First-principles data

| Compound | Symmetry | System | Theory | Result | measured |
|---|---|---|---|---|---|
| Ir₃In | Pm-3m, cubic | - | r²SCAN | unit-cell parameter a 3.961 Å; density ρ 18.48 g/cm^3; average nearest-neighbor distance ⟨dNN⟩ 2.801 Å | - |
| LuNi₅ | P6/mmm, hexagonal | +1.2% (11-20) biaxial strain | GGA-PBEsol | unit-cell parameter a 4.792 Å; c-axis lattice parameter 3.944 Å; density ρ 10.02 g/cm^3; average nearest-neighbor distance ⟨dNN⟩ 2.442 Å; shortest Ni–neighbor distance in the first coordination shell 2.358 Å; distance from Ni to its farthest first-shell neighbor 2.417 Å | unstrained LuNi5 (P6/mmm): a = 4.834, c = 3.969 Å (diffraction) |
| CaPbZr2O6 | Amm2 | at 16 GPa | GGA-PBEsol | unit-cell parameter a 4.058 Å; lattice parameter b 7.843 Å; c-axis lattice parameter 7.831 Å; density ρ 7.005 g/cm^3; average nearest-neighbor distance ⟨dNN⟩ 2.110 Å; shortest Zr–neighbor distance in the first coordination shell 2.010 Å | - |
| RuCo3Si8 | R-3m | +1.2% biaxial strain in the (0001) plane | r²SCAN | unit-cell parameter a 3.800 Å; c-axis lattice parameter 38.14 Å; density ρ 5.248 g/cm^3; average nearest-neighbor distance ⟨dNN⟩ 2.294 Å; shortest Co–neighbor distance in the first coordination shell 2.234 Å; distance from Co to its farthest first-shell neighbor 2.333 Å | - |